First-principles data

compound & symmetry & system & functional & remark & result & measured \\
\hline
In3GaP4 & P-43m & - & HSE06@PBE & - & calculated E_gap 1.56 eV & In0.75Ga0.25P (P63mc): band gap = 1.6 eV (nanostructure, 10 K, photoluminescence assigned to band-to-band emission) \\
Hf2ZrNbN4 & Pmm2 & - & MACE-MPA-0 (machine-learned potential) & - & volume 11.7 Å^3/atom & - \\
Ti3HfCN3 & Amm2 & - & GFN1-xTB (tight binding) & - & K0 218 GPa & - \\
AlB2-type TaB2 & P6/mmm & - & DFT (r2SCAN) & - & lowest zone-centre optic mode frequency (negative when imaginary) 408.4 cm-1 & - \\
GeSb2Te4 & - & two-dimensional (2D) nanosheet, under an in-plane biaxial strain of +1% & CHGNet 0.3.0 (machine-learned potential) & - & E(ε) − E(0) 0.480 meV/atom; mean in-plane 2D stress (positive = tensile) 0.327 N/m & - \\
PtNi7Si8 & Cm & -1.5% [010] uniaxial strain & GFN1-xTB (tight binding) & doubtful: it relaxed to a cell whose proportions differ from the given one's by over 8% & E(ε) − E(0) 0.320 meV/atom; uniaxial stress σ (positive in tension) -0.807 GPa & - \\
Sc2In3AlN6 & Fmmm & ordered Fmmm structure with 67% unlike-atom pairs & DFT-PBEsol & doubtful: it includes the strain energy of another functional's geometry & formation enthalpy -0.73 eV per atom & - \\
Ba3Pb2 & P43212 & - & DFT-PBEsol & doubtful: the gap is so narrow that the bands may be inverted & electron band mass 0.49 m₀ & - \\
Fe3CoPt3Ni5 & Pmm2 & +2% biaxial strain in the (001) plane & PET-OMat-S (machine-learned potential) & - & volume 12.6 Å^3/atom & - \\
Ge3C & P-4m2 & - & r2SCAN+D3(BJ) & - & DOS within ~0.2 eV of EF 0.058 states/eV per atom & - \\
2H-WSe2 & P63/mmc & - & PBE+D3(BJ) & - & static k value 13.3 & static permittivity = 16 (in the basal plane) \\
Si5Ge3Sn2 & R3m & -2.4% uniaxial strain along [0001] & optB86b-vdW & - & calculated E_gap 0.00 eV & - \\
PbCdS2 & R-3m & - & DFT (LDA) & - & volume 22.1 Å^3/atom & - \\
LiLaV2O7 & I-4m2 & +1% uniaxial strain along [110] & PBEsol+U & - & electron band mass 0.51 m₀ & - \\
GaInNSb & R3m & - & optB86b-vdW & doubtful & mean Fermi velocity ⟨vF⟩ 8.787 10⁵ m/s & - \\
zircon-type LuPO4 & I41/amd & - & DFT (r2SCAN) & - & calculated minimum vertical band gap 6.807 eV & optical gap = 8.6 eV (host exciton creation energy) \\
TiTaNbN3 & Imm2 & +2.4% biaxial strain in the (010) plane & DFT (r2SCAN) & - & DOS within ~0.2 eV of EF 0.320 states/eV per atom; E(ε) − E(0) 21.26 meV/atom; half-trace of the in-plane stress tensor (compression negative) 13.54 GPa & - \\
Zr2Y & R-3m & - & DFT-PBEsol & - & D_calc 6.071 g/cm^3; average nearest-neighbor distance 3.151 Å; cell parameter a 3.285 Å; c lattice constant 23.83 Å; average Zr-site bond length (12 nearest neighbors) 3.250 Å & - \\
In3PAsSb & Imm2 & - & PET-MAD-S 1.6 (machine-learned potential) & - & K0 54 GPa & - \\
WC-type WN & - & - & PET-OMat-S (machine-learned potential) & - & Voigt–Reuss–Hill shear modulus 136.8 GPa; polycrystalline Young's modulus (Hill) 365.7 GPa; C11 635.0 GPa; C12 232.0 GPa; C13 266.6 GPa; C33 563.0 GPa & WN (phase not stated): Young's modulus = 390 GPa (single crystal) \\
In2TeSe & - & two-dimensional (2D) nanosheet & DFT (r2SCAN) & doubtful & ionization potential (IP) 5.97 eV & - \\
Zn2SiO4 & I-42d & -3% biaxial strain in the (001) plane, other dimensions held & GLLB-SC & - & calculated E_gap 5.36 eV & unstrained Zn2SiO4 (willemite, R-3): band gap = 5.4 eV \\
FeNiC2O6 & R-3 & - & MACE-MPA-0 (machine-learned potential) & not the ground state & C44 34.72 GPa & - \\
TiN & - & +1.5% [110] uniaxial strain & DFT-PBEsol & - & volume 9.4 Å^3/atom & unstrained TiN (Fm-3m): volume = 9.49 Å³/atom (diffraction) \\